{"formula": "PdNi3Si4", "sg": "Pm, No. 6", "case": "+2.4% [001] uniaxial strain", "xc": "DFT-r2SCAN", "a [Å]": 5.253, "unit-cell edge length b [Å]": 3.297, "c [Å]": 5.893, "density [g/cm³]": 6.424, "average distance from each atom to its closest neighbor [Å]": 2.310, "shortest bond length from Ni to its first coordination sphere [Å]": 2.243}
{"formula": "α-quartz SiO2", "case": "(10-10)-plane biaxial strain: +2.4%, cell clamped out of plane", "xc": "DFT-PBE", "strain-induced change in total energy [meV atom⁻¹]": 4.095, "mean in-plane normal stress in the tension-positive convention [GPa]": 2.259}
{"formula": "Al5P2As2Sb", "sg": "R3m", "xc": "GFN1-xTB (tight binding)", "remark": "without LO-TO splitting", "top zone-centre optical mode [1/cm]": 421}
{"formula": "alpha-Si3N4", "sg": "P31c", "case": "+2% biaxial strain in the (0001) plane", "xc": "GFN1-xTB (tight binding)", "mean atomic volume [Å^3/atom]": 11.7, "experiment": "unstrained Si3N4 (P31c): volume = 10.49 Å³/atom (diffraction)"}
{"formula": "ZnSiO3", "sg": "Imm2, No. 44", "case": "biaxially strained by +2% in the (010) plane", "xc": "PET-OMat-S (machine-learned potential)", "strain-induced change in total energy [meV atom⁻¹]": 10.65, "mean in-plane normal stress in the tension-positive convention [GPa]": 9.035}
{"formula": "Ba3MnGe5O14", "sg": "P321, No. 150", "xc": "DFT-r2SCAN", "magnetic moment [μ_B/atom]": 0.22}
{"formula": "InGaSb2", "sg": "P3m1", "xc": "DFT-PBE", "lowest optical phonon frequency at Γ (imaginary shown as negative) [1/cm]": 59.23}
{"formula": "CoNiSi4", "sg": "R-3m, No. 166", "case": "-0.75% [11-20] uniaxial strain", "xc": "DFT-PBE", "a [Å]": 3.806, "c [Å]": 18.70, "density [g/cm³]": 4.910, "average distance from each atom to its closest neighbor [Å]": 2.309, "shortest bond length from Ni to its first coordination sphere [Å]": 2.338, "longest Ni bond length in the first coordination shell [Å]": 2.369}
{"formula": "K2SnCl6", "sg": "Fm-3m, No. 225", "case": "uniaxial [110] strain of +2.4%, laterally clamped", "xc": "PW91", "strain-induced change in total energy [meV atom⁻¹]": 0.537, "σ (uniaxial, tension positive) [GPa]": 0.393}
{"formula": "GeSi9", "sg": "R3m, No. 160", "xc": "GFN1-xTB (tight binding)", "CBM effective mass [m0]": 0.33}
{"formula": "MgScAlO4", "sg": "R3m, No. 160", "case": "biaxially strained by +1% in the (0001) plane", "xc": "MACE-MPA-0 (machine-learned potential)", "mean atomic volume [Å^3/atom]": 11.2}
{"formula": "SrHfBi2Sb4", "sg": "P4/mmm, No. 123", "case": "(001)-plane biaxial strain: +3%, cell clamped out of plane", "xc": "PET-MAD-S 1.6 (machine-learned potential)", "strain-induced change in total energy [meV atom⁻¹]": 18.33, "mean in-plane normal stress in the tension-positive convention [GPa]": 3.288}
{"formula": "MoCo2B4", "sg": "Immm, No. 71", "case": "-1% [001] uniaxial strain", "xc": "PET-OMat-S (machine-learned potential)", "strain-induced change in total energy [meV atom⁻¹]": 1.371, "σ (uniaxial, tension positive) [GPa]": -5.414}
{"formula": "ZnSnO3", "sg": "R32", "case": "-2.4% biaxial strain in the (0001) plane", "xc": "DFT-PBE", "a [Å]": 5.218, "c [Å]": 14.72, "density [g/cm³]": 6.663, "average distance from each atom to its closest neighbor [Å]": 2.034, "shortest bond length from Zn to its first coordination sphere [Å]": 2.022, "longest Zn bond length in the first coordination shell [Å]": 2.022}
{"formula": "SiC", "sg": "F-43m, No. 216", "case": "same cell size and shape as GeC", "xc": "GW (G0W0@LDA)", "theoretical minimum direct band gap [eV]": 5.356, "experiment": "unstrained SiC (cubic, F-43m): smallest direct gap = 6.0 eV (300 K)"}
{"formula": "SnSiGe2", "sg": "R-3m, No. 166", "xc": "TPSS", "density of states within about 0.2 eV of the Fermi energy [states/eV per atom]": 0.197}